First-principles data

| formula | space group | system | functional | remark | result | experiment |
|---|---|---|---|---|---|---|
| monoclinic Al2Se3 | Cc | (001) biaxial strain, ε = -2% | HLE16 | - | calculated minimum direct band gap 2.452 eV | unstrained Al2Se3 (Cc): band gap 3.1 eV |
| orthorhombic Ta3MoSi2 | Cmmm | - | HSE06 hybrid DFT | - | calculated VBM–CBM gap 0.00 eV | - |
| hexagonal Ti4AuSnC2 | P-6m2 | - | PBEsol+DMFT | - | long-time d-shell moment in the paramagnet (maximum over sites) 0.115 μ_B; largest equal-time local magnetic moment of any d shell 1.579 μ_B; quasiparticle mass enhancement factor m*/m_b 1.108 | - |
| CrWPt10 | I4/mmm | - | HSE06 hybrid DFT | doubtful | enthalpy of mixing ΔH_mix from the P4/mmm end members CrPt5 and WPt5 6.025 meV per atom | - |
| monoclinic Cs2Li3At5 | C2/m | - | SG4 | - | electron effective mass 0.25 mₑ | - |
| orthorhombic HfGe3Zr4N2 | Fmmm | - | MS-B86bl | - | density of electronic states g(E) within roughly 0.2 eV on either side of the Fermi level 0.661 states/eV per atom | - |
| trigonal AlBP2 | P3m1 | uniaxial strain ε = -2% along [11-20] | PBEsol+D3(BJ) | - | average volume per atom 15.2 Å^3/atom | - |
| MgCuZn2Se4 | I-42m | - | r2SCAN meta-GGA | - | lowest zone-centre optic mode frequency (negative when imaginary) 73.51 1/cm | - |